First-principles data

Formula & Space group & Functional & Volume [Å³/atom] & experimental value \\
\hline
BiAlWO$_{6}$ & P31c, no. 159 & r²SCAN & 12.5 & - \\
Tl$_{2}$Ca$_{11}$Co$_{3}$(SeO$_{3}$)$_{16}$ & C2, no. 5 & r2SCAN+U & 16.8 & - \\
Ir4ZnAl3 & Pmmm & r²SCAN & 13.4 & - \\
Ac3MgIr & Pnma & r2SCAN+rVV10 & 38.1 & - \\
Cd7Zn2(OH)Se2S6Cl & P21/m & HSE06+D3 & 22.4 & - \\
FeAl$_{2}$Te$_{4}$ & I-4, no. 82 & r²SCAN & 31.3 & - \\
Ba3Si2Po6 & R-3c & r²SCAN & 42.1 & - \\
Cu16Al16GeTe16S15 & P1 & B3LYP & 24.2 & - \\
NdScNi & Pnma, no. 62 & BEEF-vdW & 22.6 & - \\
Y2Ta2WGe4 & P21/c & r²SCAN & 18.2 & - \\
SrBi2O4 & Pbam & r2SCAN+rVV10 & 20.1 & - \\
PbCu16Be7Ge7SiTe32 & P1 & HSEsol & 25.3 & - \\
AlPaBr$_{8}$ & Pm, no. 6 & r²SCAN & 36.6 & - \\
Co$_{2}$Ni$_{8}$OsPt$_{9}$ & I4/m, no. 87 & r²SCAN & 13.1 & - \\
LaWB$_{4}$ & P2/m, no. 10 & r2SCAN+rVV10 & 11.5 & - \\
tungstenite (tungsten disulfide) & P6$_{3}$/mmc, no. 194 & r2SCAN+D4 & 18.2 & volume 17.68 Å³/atom (diffraction) \\